Calculated properties

NiSb (Fm-3m) by PET-OMat-S (machine-learned potential) -> energy per atom referenced to the P63/mmc structure 272.7 meV/atom
delta1-MoN, +0.8% isotropic strain within the (0001) plane by PET-MAD-S 1.6 (machine-learned potential) -> volume per atom 10.2 Å3/atom; vs experiment: unstrained MoN (P63mc): volume 10.01 Å³/atom (diffraction)